Computed values

berlinite (AlPO4) (P3_121) (pressure: 5 GPa) was studied in PBEsol, where its CBM effective mass equals 0.48 mₑ.

CaMn2O4 (C2/c) was studied in PBE, where its highest spin moment of any atom equals 3.362 μ_B. In the lab, CaMn2O4 (orthorhombic, Pbcm) shows an ordered moment of 3.6 μB (for Mn, 4.2 K).

Nb2AlC MAX phase (P63/mmc) was studied in LDA, where its mean density of states in a window of roughly ±0.2 eV centred on E_F equals 0.399 states/eV per atom.

Within RPBE, Sc2BiAlO6 (R3) (on the lattice of Sc2InAlO6) is found to have a hole conductivity effective mass (directional harmonic mean) of 1.927 mₑ.

Within PBEsol, MnFe (P4/mmm) (remark: doubtful) is found to have a volume of 10.1 A^3/atom.

Sn2Re2S7Se (Pm) was studied in LDA (remark: doubtful: it includes the strain energy of another functional's geometry), where its E_f equals -0.32 eV per atom.

CdGa2O4 (R3m) (sheared by +1.5% between the [1-100] and [0001] axes) was studied in PBE, where its CBM effective mass equals 0.21 mₑ.

Within PBEsol, Li2NbBiO6 (R3) (+4.5% equibiaxial strain in (0001)) is found to have an E(ε) − E(0) of 32.47 meV atom⁻¹ and a mean biaxial stress (tension positive) of 9.653 GPa.

InAl2F9 (P4/mmm) (at 6 GPa) was studied in PBEsol, where its relative volume change equals -4.707 %.

HfZrO4 (I4_1/amd) was studied in LDA, where its volume equals 10.5 A^3/atom.

VFeP2S6 (C2) was studied in HSE06, where its calculated bandgap equals 2.32 eV.

Cd3ZnSe4 (Pm) was studied in GLLB-SC, where its CBM effective mass equals 0.10 mₑ.

Within PBEsol, GeSi3C3Sn (Pm) is found to have a length of lattice vector a of 5.991 Å, a lattice parameter b of 3.261 Å, a lattice parameter c of 6.476 Å, a density of 4.304 g/cm3, a mean nearest-neighbour distance of 1.957 Å and a β (conventional cell) of 108.2 deg.

Within HSE06, Tl2PbSe3 (C2/m) is found to have a calculated bandgap of 0.00 eV.

Within r2SCAN, cubic KBH4 (F-43m) is found to have a hole conductivity effective mass (directional harmonic mean) of 1.550 mₑ.

NaNO2 (Imm2) was studied in PBE, where its volume equals 14.0 A^3/atom. Experiment gives it a volume of 13.00 Å³/atom (30 K, diffraction).

Within PBEsol, CoNiSi2 (P4/mmm) is found to have a volume of 10.7 A^3/atom.

Within PBEsol+D3(BJ), AgLiBi2O6 (R3) is found to have a volume of 12.9 A^3/atom.

Within PBE, Si6GeC5 (P31m) (+3% [11-20] uniaxial strain) is found to have a CBM effective mass of 0.32 mₑ.

Within PBE, Ga4Al4NP7 (Cm) is found to have a smallest first-neighbour distance of phosphorus of 2.340 Å and a first-shell P bond distance (max.) of 2.486 Å.

Within r2SCAN, In4PAs3 (P-43m) (+0.8% uniaxial strain along [111]) is found to have a calculated smallest valence-to-conduction band gap at the same k-point of 0.256 eV.

AlGaAs2 (P-4m2) (constrained to the AlGaP2 lattice) was studied in SCAN, where its calculated smallest valence-to-conduction band gap at the same k-point equals 1.638 eV.

K2TaNbO6 (P4/mmm) was studied in r2SCAN, where its E_f equals -2.89 eV per atom.

Sc2AgCuCl8 (P-4) was studied in PBEsol (remark: doubtful), where its hole conductivity effective mass (directional harmonic mean) equals 5.284 mₑ.